Computed values

compound; space group; system; theory; result; lab value
IrMoWO9; No. 99; pressurized to 6 GPa; PET-OMAD-S (machine-learned potential); atomic volume 13.2 Å3/atom; -
cubic strontium tin oxide; -; pressurized to 4 GPa; GW (G₀W₀@PBE); calculated electronic band gap 3.39 eV; SrSnO3 (perovskite, Pnma) at ambient pressure: optical gap 4.06 eV
HgCs2O2; No. 139; -; MACE-MPA-0 (machine-learned potential); atomic volume 29.4 Å3/atom; volume 27.46 Å³/atom (diffraction)
Ga4SeS3; No. 156; (0001) biaxial strain, ε = +0.8%; r²SCAN+D3(BJ); calculated electronic band gap 1.61 eV; -